With PBE+D3, we obtain for Sr2AlNbO6 (space group Fm-3m) a volume of 11.8 Å^3/atom.
Calculations on Mn2BaAs2 (space group I4/mmm) with r2SCAN0 yield a theoretical band gap of 1.95 eV. Experimentally, it has a band gap of 0.86 eV (single crystal, infrared transmission).